| compound | symmetry | system | method | remark | result | experiment |
|---|---|---|---|---|---|---|
| Al2 Ga1 In4 P7 | R3m | -3% uniaxial strain along [0001] | PBE | - | directional harmonic mean hole mass ⟨1/m_h*⟩⁻¹ 0.265 m_e | - |
| C1 Hf2 N3 Si1 Ti3 | Imm2 | at 1.5 GPa | PET-OMAD-S (machine-learned potential) | - | cell volume per atom 12.5 Å³ per atom | - |
| rock-salt SnTe | Fm3̄m | -1.5% biaxial strain in the (001) plane | SevenNet-0 (machine-learned potential) | - | cell volume per atom 32.0 Å³ per atom | unstrained SnTe (Fm-3m): volume 31.55 Å³/atom (diffraction) |
| K1 Nb1 Se3 | R3m | at 3 GPa | rSCAN | doubtful: the gap is so narrow that the bands may be crossed or inverted | computed E_g 0.12 eV | - |
| ordered HfGe₀.₇₅Sn₀.₂₅ | R3m | - | PET-MAD-S 1.6 (machine-learned potential) | doubtful: it relaxed to a cell whose proportions differ from the given one's by over 8% | c44 83.16 GPa; Hill-averaged Poisson ratio 0.343; speed of sound (longitudinal, polycrystalline) 3.923 km/s; isotropic aggregate V_S 1.919 km/s; elastic-constant Debye temperature T_D 233.5 K | - |
| Mo1 O6 Re1 | P6/mmm | +2% biaxial strain in the (10-10) plane | PBEsol | - | lattice parameter c 7.717 Å; ρ_calc 5.139 g cm⁻³; average nearest-neighbor distance 1.897 Å; min. Re–1NN distance 1.889 Å; longest Re–X distance (X = first-shell neighbor) 1.924 Å; out-of-plane strain ε_⊥ for the (101̄0) orientation -0.652 % | - |
| SnPtS4 | C2/m | - | GW (G0W0@PBE) | - | computed direct gap E_g,dir 2.029 eV | - |
| Ba2PbTiO6 | Fm-3m | - | PW91 | doubtful | directional harmonic mean hole mass ⟨1/m_h*⟩⁻¹ 1.262 m_e | - |
| ordered Ni₂Ge₀.₂₅Si₀.₇₅ | Imm2 | at 8 GPa | r²SCAN+rVV10 | - | computed E_g 0.00 eV | - |
| AuCuSn2 | Imm2 | -0.5% uniaxial strain along [010] | optB88-vdW | - | cell volume per atom 22.0 Å³ per atom | - |
| ceria (CeO₂) | - | - | PBE | - | static relative permittivity 31.7 | static permittivity 26 (bulk) |
| ordered Sr₀.₅Ba₀.₅TiO₃ | P4/mmm | - | PBEsol | - | m_e* 0.56 m_e | - |